| crystal | space group | case | functional | remark | result | experimental value |
|---|---|---|---|---|---|---|
| PbMgSeTe | P3m1 | - | PBEsol | - | theoretical smallest direct gap 1.357 eV | - |
| PdBi | P63/mmc | - | PBE | - | resistivity times mean free path, ρλ (along c) 11.50 10⁻¹⁶ Ω m² | - |
| In5P3As2 | I-4m2 | - | SevenNet-0 (machine-learned potential) | - | elastic constant C44 26.81 GPa; Poisson's ratio (Hill average) 0.298; Vickers hardness (empirical estimate) 3.707 GPa; longitudinal speed of sound in a polycrystal 4.156 km/s; transverse speed of sound in a polycrystal 2.231 km/s; elastic Debye temperature 245.7 K | - |
| TaNb4C5 | R-3m | at 12 GPa | PBE | doubtful | density of states within about 0.2 eV of the Fermi level 0.351 states/eV per atom | - |
| GeBi2Sb2Te7 | P3m1 | (0001) biaxial strain, ε = +0.5% | rev-vdW-DF2 | - | energy relative to the unstrained cell 0.313 meV/atom; mean in-plane stress, positive in tension 0.328 GPa | - |
| rock-salt YSe | Fm-3m | - | PBEsol | - | density 6.053 g/cm³; mean distance to the nearest neighbour 2.845 Å; lattice constant a 5.690 Å; mean distance from the Se site to its 6 nearest neighbours 2.845 Å | a = 5.711 Å (NaCl type, 298 K) |
| Mg2LaTaO6 | R-3 | (0001) biaxial strain, ε = +2% | PBEsol | - | electron effective mass 0.77 electron masses | - |
| hafnium silicate (HfSiO4) | Cmmm | external pressure of 6 GPa | HSE06@PBE | - | theoretical smallest direct gap 3.801 eV | - |
| TiSi3O8 | Fmm2 | on the lattice of GeSi3O8 | PBE | doubtful | electron effective mass 3.95 electron masses | - |
| mercury thiogallate (HgGa2S4) | P-42m | - | LDA | - | theoretical band gap 1.12 eV | HgGa2S4 (I-4): band gap 2.84 eV (300 K, same data interpreted as direct gap, unpolarized, optical measurements) |
| Mg3Cu2O5 | R-3m | - | PBE | - | magnetic moment 0.20 μB per atom | - |
| wurtzite ZnSe | P63mc | - | PET-OMat-S (machine-learned potential) | - | volume 23.6 Å³ per atom | volume 22.39 Å³/atom (diffraction) |
| hexagonal diamond silicon | P6_3/mmc | - | SevenNet-0 (machine-learned potential) | without LO-TO splitting | highest zone-center phonon 413 cm⁻¹ | highest zone-centre phonon 516 cm⁻¹ (4-layer polytype, powder, Raman at room temperature) |
| LiLa2ZnTl2 | P-6m2 | - | PBE | - | density of states within about 0.2 eV of the Fermi level 1.133 states/eV per atom | - |
| ZrVN2 | Pmm2 | constrained to the NbVN2 lattice | PBE | - | density of states within about 0.2 eV of the Fermi level 0.666 states/eV per atom; mean Fermi velocity 2.467 10⁵ m/s | - |
| ordered Ba0.5Sr0.5H2 | P4/mmm | - | TPSS | - | hole mass (harmonic mean over directions) 0.378 m_e | - |
| marcasite FeS2 | Pnnm | +0.8% uniaxial strain along [001] | PBE | - | volume 13.7 Å³ per atom | unstrained FeS2 (Pnnm): volume 13.61 Å³/atom (diffraction) |
| PdNi5Sn2 | Pmm2 | - | PBE | - | lattice constant a 4.332 Å; lattice constant b 5.506 Å; lattice constant c 4.573 Å; density 9.702 g/cm³; mean distance to the nearest neighbour 2.593 Å; shortest distance from Ni to its first shell of neighbours 2.550 Å | - |
| MgZnAl4O8 | F-43m | external pressure of 5 GPa | PBE | doubtful | hole mass (harmonic mean over directions) 1.087 m_e | - |
| SrCdO2 | P4/mmm | - | PBE | doubtful: the gap is so narrow that the bands may be crossed or inverted | theoretical smallest direct gap 0.201 eV | - |
| Ca3TaO4 | Pm-3m | constrained to the Ca3VO4 lattice | PET-OMat-S (machine-learned potential) | - | bulk modulus 90 GPa | - |
| indium arsenide (InAs) | - | - | SCAN | - | bulk modulus 58 GPa | bulk modulus 60 GPa (zincblende) |
| Sr2AlNbO6 | P4/mmm | -1% biaxial strain in the (100) plane | SevenNet-l3i5 (machine-learned potential) | - | energy relative to the unstrained cell 2.532 meV/atom; mean in-plane stress, positive in tension -3.293 GPa | - |
| CdZn2O3 | Cm | uniaxial strain ε = +2.25% along [100] | PBE+D3 | - | volume 13.6 Å³ per atom | - |
| nickel cobaltite (NiCo2O4) | Fd-3m | - | PBEsol | - | density of states within about 0.4 eV of the Fermi level 0.601 states/eV per atom; spin polarisation near the Fermi level -58.91 %; largest spin moment on one atom 1.176 μB | - |
| La3ReO8 | Cmcm | - | MACE-MPA-0 (machine-learned potential) | - | formation energy -3.02 eV per atom | - |
| Ti2CO2 | I-4m2 | uniaxial strain ε = +2% along [100] | PBEsol | - | energy relative to the unstrained cell 2.684 meV/atom; uniaxial stress, positive in tension 3.308 GPa | - |
| zinc germanium nitride (ZnGeN2) | R3m | uniaxial strain ε = +1% along [0001] | MACE-MPA-0+D3(BJ) (machine-learned potential) | - | energy relative to the unstrained cell 1.025 meV/atom; uniaxial stress, positive in tension 2.783 GPa | - |
| ordered In1.5Ga0.5S3 | R3 | (0001) biaxial strain, ε = -3% | revTPSS | - | volume 20.6 Å³ per atom | - |
| AgInCuSn | Pm | external pressure of 6 GPa | PET-MAD-S 1.6 (machine-learned potential) | - | volume 18.4 Å³ per atom | - |
| Cu6RuPdN2 | P4/mmm | - | PBEsol | - | magnetic moment 0.17 μB per atom | - |
| Y4Se3 | R-3m | - | r²SCAN | - | density of states within about 0.2 eV of the Fermi level 0.553 states/eV per atom; shear modulus (Hill average) 38.25 GPa; Young's modulus (Hill average) 97.27 GPa; elastic constant C11 124.0 GPa; elastic constant C12 30.60 GPa; elastic constant C13 54.49 GPa | - |